DFT results

## In₂Ba (Imma), biaxially strained by +1.5% in the (001) plane
HSE results
theoretical electronic band gap: 0.0 eV

## VH₄O₂Br₂ (C2/m)
RS-DDH results
remark: not the ground state
theoretical electronic band gap: 4.7 eV

## hafnium disulfide (HfS₂) (P2₁/c)
HSE results
theoretical electronic band gap: 1.7 eV
experiment: HfS2 (1T layered, P-3m1): band gap = 2.0 eV

## CsCuC2 (P4/mmm)
GW (G0W0@HSE06) results
theoretical electronic band gap: 3.7 eV

## W₂ZrS₅Se (Cm), P = 6 GPa
HSE12 results
theoretical electronic band gap: 0.0 eV

## AuScOSe (Cmme)
HSE03 results
theoretical electronic band gap: 0.6 eV

## PtHfSSe₃ (P3m1)
rVV10 results
theoretical electronic band gap: 0.2 eV

## CuNiSb₂ (P3̄m1)
WC results
theoretical electronic band gap: 0.0 eV

## Zn₂BeCdS₄ (P3m1), shear strain of +6.75% between the [11̄00] and [0001] directions
HSE results
theoretical electronic band gap: 2.9 eV

## Al₂AgPtTi₂ (P6̄m2)
HSE results
theoretical electronic band gap: 0.0 eV

## ScAcSeO₆ (P312)
HSE12+SOC results
theoretical electronic band gap: 4.5 eV

## Cu₃Ti (P6₃/mmc)
HSE results
theoretical electronic band gap: 0.0 eV

## LiNaLa₂Sr₂S₂Se₄ (Amm2)
HSE results
theoretical electronic band gap: 2.6 eV

## beryllium hydride (BeH₂) (I4̄2d), -3.6% strain along the [100] axis, no transverse cell relaxation
QSGW results
theoretical electronic band gap: 8.1 eV

## Cu3In3SiSe8 (P-4), on the lattice of Cu3Ga3SiSe8
evGW@r2SCAN results
theoretical electronic band gap: 1.3 eV

## Cd₃Ge₃S₂Se₂Te₂ (Cm)
optB88-vdW results
remark: doubtful: so small a gap may close between the k-points
theoretical electronic band gap: 0.0 eV

## Cd₃MgTe₄ (P4̄3m)
HSE results
theoretical electronic band gap: 1.9 eV

## Lu2BiSbO6 (R3), -0.5% biaxial strain in the (0001) plane
WC results
theoretical electronic band gap: 2.8 eV

## TiZr₃O₈ (P4̄3m), biaxially strained by +1.6% in the (001) plane, cell otherwise fixed
HSE results
theoretical electronic band gap: 5.1 eV

## Ge₂Sn (I4̄m2)
rMGGAC results
remark: doubtful: the run may have ended in a false, metastable or unconverged electronic or spin state
theoretical electronic band gap: 0.6 eV

## Ga₃InP₂Sb₂ (Amm2), lattice parameters set to InGa₃P₂As₂ values
TPSS results
remark: doubtful: the gap is so narrow that the bands may be crossed or inverted
theoretical electronic band gap: 0.1 eV

## rhombohedral germanium telluride, +2% uniaxial deformation along [112̄0]
MS0 results
theoretical electronic band gap: 0.2 eV
experiment: unstrained GeTe (distorted rock salt, R3m): band gap = 0.6 eV

## Al₃InP₃Sb (Pmm2)
DD-RSH-CAM results
theoretical electronic band gap: 1.6 eV

## Cu₃Hg₂S₅ (R3m)
HSE results
theoretical electronic band gap: 0.0 eV

## HgZn4STe4 (R3m)
r2SCAN50+SOC results
theoretical electronic band gap: 2.7 eV

## In2Mg (I4/mcm)
r2SCAN+D3(BJ)-ATM results
theoretical electronic band gap: 0.0 eV

## Ga₂PBi (P3m1)
HSE results
theoretical electronic band gap: 0.0 eV

## Ga₂AgLiS₄ (I4̄2m), biaxially strained by +2.4% in the (001) plane
evGW0@r2SCAN results
theoretical electronic band gap: 2.8 eV

## Mo2CrS2Se4 (P3m1), -1% biaxial strain in the (0001) plane
rVV10 results
remark: not the ground state; doubtful
theoretical electronic band gap: 0.0 eV

## ZnY₂Si (Amm2)
HSE12 results
theoretical electronic band gap: 0.0 eV

## GeSi₅N₈ (F4̄3m), P = 4 GPa
WC results
theoretical electronic band gap: 3.5 eV

## AlPS2Se2 (C2)
r2SCAN+D3(BJ) results
theoretical electronic band gap: 2.0 eV